DFT results

[DFT (PBEsol)] tetragonal CdSn2Te3 [I4/mmm, tetragonal], neutral tellurium antisite on the tin site, 30-atom supercell, elemental reference states: defect formation enthalpy ΔHf = 1.0 eV
[r2SCAN meta-GGA] monoclinic Pd2Pt5Au3Ag [Cm, monoclinic]: calculated VBM–CBM gap = 0.0 eV
[HSE06 hybrid DFT] Zr6PS9Te2, nanosheet, intermediate defect pair: VBM depth below vacuum = 6.3 eV
[MACE-MPA-0 (machine-learned potential)] B2 NiAl [Pm-3m], Hf substituting for Ni, 1 in 16: substitutional energy = 2.4 eV
[r2SCAN meta-GGA] tetragonal Ta2NbIr [P4_2/mmc, tetragonal], neutral tantalum antisite on the iridium site, 32-atom simulation cell: average outward displacement of the defect's nearest neighbors = 0.012 Å, maximum host-atom displacement Δr_max = 0.021 Å
[DFT-LDA] Y5Te, (110)-oriented film, thickness ≈ 13 Å: WF = 3.2 eV
[PET-OMat-S (machine-learned potential)] MnPdPt4 [C2/m] (remark: not the ground state): average volume per atom = 15 Å^3/atom
[r²SCAN+rVV10] hexagonal WNbS4 [P-6m2, hexagonal], neutral vacant niobium site, 24-atom supercell, elemental reference states (remark: doubtful: it includes the strain energy of another functional's geometry): defect formation enthalpy ΔHf = 5.9 eV
[r2SCAN meta-GGA] BaHgAsF [P4/nmm]: formation energy per atom = -1.9 eV/atom
[r2SCAN meta-GGA] orthorhombic TiSbTe(0 0 1) surface [Immm, orthorhombic], 12.9 Å thick layer: surface formation energy = 1.4 J m⁻²
[DFT-LDA] Ni3C [R-3c], Re substituting for Ni, 1 in 24: near-Fermi-level density of states (DOS, window half-width ≈ 0.4 eV) = 0.622 states/eV per atom
[MACE-MPA-0 (machine-learned potential)] YHfNi [P4/nmm]: formation energy per atom = -0.3 eV/atom
[rVV10] tetragonal ZrPt5As [P4/mmm, tetragonal], neutral vacant zirconium site, 28-atom supercell, elemental reference states (remark: doubtful: it includes the strain energy of another functional's geometry): defect formation enthalpy ΔHf = 2.8 eV
[r2SCAN meta-GGA] Y2CrMnO6 [P21/c], neutral Mn-on-Y antisite, 40-atom cell (remark: not the ground state): average outward displacement of the defect's nearest neighbors = 0.020 Å, maximum host-atom displacement Δr_max = 0.190 Å
[vdW-DF2] orthorhombic La2CoIn [Cmcm, orthorhombic]: calculated VBM–CBM gap = 0.0 eV
[r2SCAN meta-GGA] SrAgSi [P63/mmc], K substituting for Sr, 1 in 8: unit cell dimension a = 4.328 Å, c-axis length = 9.419 Å, average distance from the impurity site to the 12 nearest atoms = 3.469 Å, ΔV/V (per-atom volumes) = 0.821 %
[r2SCAN meta-GGA] orthorhombic TiNbMo6 [Amm2, orthorhombic], neutral titanium antisite on the niobium site, 32-atom simulation cell: average outward displacement of the defect's nearest neighbors = -0.002 Å, maximum host-atom displacement Δr_max = 0.018 Å
[r2SCAN meta-GGA] trigonal SnGeSe2 [P3m1, trigonal], germanium-site bismuth (site 2 of 3), substituted fraction x = 1/9: substitutional energy = 0.3 eV
[r²SCAN+SOC] orthorhombic Ba3In2Sn3 [Cmcm, orthorhombic], tin-site cadmium (9-fold site), 16.7% Cd doping: near-Fermi-level density of states (DOS, window half-width ≈ 0.4 eV) = 0.390 states/eV per atom
[DFT (PBEsol)] monoclinic Ga2SeTe2(0 1 0) surface [Cc, monoclinic], 7.0 Å thick layer: calculated Eg (direct) = 0.914 eV; vs experiment: bulk Ga2SeTe2 (defect zincblende, vacancies without long-range order, F-43m): band gap = 1.27 eV (optical transmission and reflectance)
[mBJ] ZnIn2S2Se2 [P1]: calculated largest spacing between adjacent energy levels near the Fermi level = 2.270 eV, calculated electronic gap between occupied and empty levels = 2.270 eV
[PET-OMAD-S (machine-learned potential)] Ba2Sr2Pd2Au [R3m]: formation energy per atom = -0.5 eV/atom
[PET-OMat-S (machine-learned potential)] MgHfBi [P4/nmm]: formation energy per atom = -0.2 eV/atom
[r²SCAN+SOC] Ba3Ga2Al3 [P63/mmc]: near-Fermi-level density of states (DOS, window half-width ≈ 0.4 eV) = 0.405 states/eV per atom
[TM] Sc4Ge3 [I-43d], In substituting for Ge, 1 in 12 (remark: doubtful: the average over energy may be far from the value at the Fermi level itself, and can even change the other way): near-Fermi-level density of states (DOS, window half-width ≈ 0.4 eV) = 0.453 states/eV per atom
[DFT-LDA] LiCu3MnSe4 [P-43m], neutral Mn-on-Li antisite, 36-atom cell: near-Fermi-level density of states (DOS, window half-width ≈ 0.4 eV) = 0.408 states/eV per atom, electron spin polarization in an energy window around EF = 77.59 %, M_tot per cell = 18 Bohr magnetons, largest local spin magnetic moment μ_spin = 3.741 Bohr magnetons
[DFT (PBEsol)] orthorhombic Rh3In(1 0 0) surface [Pmmn, orthorhombic], 6.8 Å thick layer: WF = 4.8 eV
[r²SCAN+D3(BJ)] β-PtO2 [Pnnm], (100) surface, 6.7 Å film: WF = 6.8 eV
[HSE06 hybrid DFT] MoSi2-type Au2Al: near-Fermi-level density of states (DOS, window half-width ≈ 0.4 eV) = 0.203 states/eV per atom
[MACE-MPA-0 (machine-learned potential)] trigonal Be3Zn2CdSe3Te3 [P31m, trigonal]: formation energy per atom = -0.6 eV/atom
[mBEEF] rhombohedral CdPbO3(10-11) surface [R-3, rhombohedral], 9.3 Å thick layer: CBM depth below vacuum = 6.1 eV
[HSE06 hybrid DFT] monoclinic Sr2Pt2GaAl [C2/c, monoclinic], neutral vacant gallium site, 24-atom simulation cell: near-Fermi-level density of states (DOS, window half-width ≈ 0.4 eV) = 0.431 states/eV per atom